First-principles data

With SCC-DFTB (tight binding), we obtain for Ag in Fm-3m (-1% uniaxial strain along [001]) a mean atomic volume of 19.3 Å³ per atom. Experiment gives unstrained Ag (Fm-3m) a volume of 17.06 Å³/atom (diffraction).